At the MACE-MPA-0 (machine-learned potential) level, 3C-carborundum (+0.5% biaxial strain in the (111) plane) (remark: without LO-TO splitting) shows a top optical phonon of 742 cm-1. As measured, unstrained SiC (3C (zinc blende), F-43m) has a highest zone-centre phonon of 797.5 cm⁻¹ (292 K, FTIR reflectance).

At the DFT-HSE06 level, Nb2Mn3Ge in R-3m (remark: doubtful; without LO-TO splitting) shows a top optical phonon of 384 cm-1.

At the DFT-PBEsol level, cubic MnRh in Pm-3m (on the lattice of RhGa) (remark: without LO-TO splitting) shows a top optical phonon of 228 cm-1.

According to DFT (LDA), monoclinic SnPdS<sub>4</sub> in C2/m (remark: without LO-TO splitting) has a top optical phonon of 339 cm-1.

According to DFT-r2SCAN, Zr3Co4Ge4 in Immm (-2.4% biaxial strain in the (001) plane) (remark: without LO-TO splitting) has a top optical phonon of 325 cm-1.

At the DFT-HSE06 level, chalcopyrite ZnGeSb<sub>2</sub> in I-42d (remark: without LO-TO splitting) shows a top optical phonon of 233 cm-1.

At the DFT-r2SCAN level, monoclinic SnCdCu<sub>2</sub>SSe<sub>3</sub> in Cm (remark: without LO-TO splitting) shows a top optical phonon of 310 cm-1.

At the DFT-PBEsol level, Mg2SeTe in I-42d (-0.75% biaxial strain in the (100) plane) (remark: without LO-TO splitting) shows a top optical phonon of 301 cm-1.

At the PET-OMat-S+D3(BJ) (machine-learned potential) level, trigonal TiBaP<sub>2</sub>S<sub>8</sub> in P-3 (remark: without LO-TO splitting) shows a top optical phonon of 597 cm-1.

At the PET-OMat-S (machine-learned potential) level, rhombohedral SnCdSeTe in R-3m (on the lattice of PbSnSeTe) (remark: without LO-TO splitting) shows a top optical phonon of 118 cm-1.

According to PET-OMAD-S (machine-learned potential), TaZr3C2N2 in Cmmm (remark: without LO-TO splitting) has a top optical phonon of 640 cm-1.

At the DFT-HSE06 level, trigonal MnPbCs<sub>2</sub>Br<sub>6</sub> in P-3m1 (remark: without LO-TO splitting) shows a top optical phonon of 178 cm-1.